Hg4MgS5 in #119, (118)-oriented surface by r2SCAN+rVV10 -> surface formation energy 0.5 J/m²
GeSe2Sn in #160 by the study of doping limits (r2SCAN+rVV10, against HSE06's band edges) -> VBM-referenced Fermi energy at the hole-doping limit -0.55 eV, n-type dopability limit below the conduction-band minimum (CBM) 0.44 eV
Br6NaRb2Ru in #14 by HSE06 -> computed direct band gap 1.94 eV
BeHPO4·H2O in #1 by HSE06 -> computed bandgap 7.5 eV
tetragonal silicon(IV) sulfide by r2SCAN+rVV10 -> ΔEf -0.7 eV per atom [measured: SiS2 (Ibam): formation enthalpy = -250.6 kJ/mol (298 K)]
Re5B2P in I4/mcm, (111) surface by r²SCAN -> work function Φ 4.8 eV
Tl11CuPa4F32 in Cm by PBE0 -> net magnetic moment μ 0.0 μB/atom
Au3CuIn2Zr2 in #115 by HSE06 -> V/N 19 Å3/atom
AlRbTe2 in #140 by r2SCAN+rVV10 -> V/N 34 Å3/atom
Sr3TeO6 in P21/c, interstitial H by the study of a defect (r2SCAN, against HSE06's band edges) -> defect formation energy at mid-gap under the most favorable growth conditions 0.83 eV
S3SeZn4 in #215 by r2SCAN+rVV10 -> net magnetic moment μ 0.0 μB/atom
LiGaO2 in I41/amd, (101) surface by r2SCAN+rVV10 -> surface formation energy 1.1 J/m²
BLa2N3 in #12 by PBEsol -> mass per unit volume 6.42 g cm⁻³, energy relative to the most stable decomposition products 181 meV/atom
Ba4HNb9O16 in #129 by r²SCAN -> ΔEf -2.7 eV per atom
Ge7O16Pb in #1, spin-paired calculation by HSE06 -> mass per unit volume 4.14 g cm⁻³
Ti7TaC8 in Fm-3m by r²SCAN -> V/N 10 Å3/atom
copper(II) metavanadate (CuV2O6) in #2 by r2SCAN+U -> bulk elastic modulus 39 GPa
CuC2NH2Br in #2 by HSE06 -> computed bandgap 2.1 eV
zinc metagermanate (ZnGeO3) in #12 by r²SCAN -> V/N 10 Å3/atom
Ti2TaAuHgC2 in P2/m, (001) surface by r²SCAN -> H2O adsorption energy ΔE_ads in the molecular state from r2SCAN -0.29 eV
Sr3ZrO5 in P4/mbm, (100) surface by r2SCAN+rVV10 -> surface formation energy 0.9 J/m²
Au3CaCuSi4Y3 in #194, (10-12)-oriented surface by PBEsol (remark: perhaps lowered by a distortion) -> surface formation energy 1.3 J/m²
InRh2Ta in #139, (112)-oriented surface by r²SCAN -> surface formation energy 1.6 J/m²
Cu2CdGe3S8 in P-4, (201) surface by r²SCAN (remark: perhaps lowered by a distortion) -> surface formation energy 0.5 J/m²
SeTe4Zn5 in #5 by HSE06 -> computed bandgap 2.1 eV
AlCaRu in #74 by r²SCAN -> largest atomic magnetic moment 0.79 μ_B, magnetization 0.16 T, unsigned degree of spin polarisation at EF 5 %, min(E_non-FM) − EFM 17 meV per magnetic atom
As7Be8EuNa7O32Si in #5, (110)-oriented surface by r²SCAN (remark: may be polar) -> surface formation energy 0.7 J/m²
Bi2CdSn in #122, (116)-oriented surface by r2SCAN+rVV10 -> surface formation energy 0.5 J/m²
MgZr in #57 by r²SCAN -> V/N 23 Å3/atom
Fe6AlSb3 in P63/m by r²SCAN -> mass per unit volume 7.07 g cm⁻³, energy relative to the most stable decomposition products 139 meV/atom, atomization energy per atom 3.87 eV per atom, DOS(EF) 0.53 per eV per atom
Bi2PbS4 in #166 by r2SCAN+rVV10 -> V/N 26 Å3/atom [measured: Bi2PbS4 (Pnma): volume = 25.03 Å³/atom (diffraction)]
InKN2Ni5 in #123 by r²SCAN -> V/N 14 Å3/atom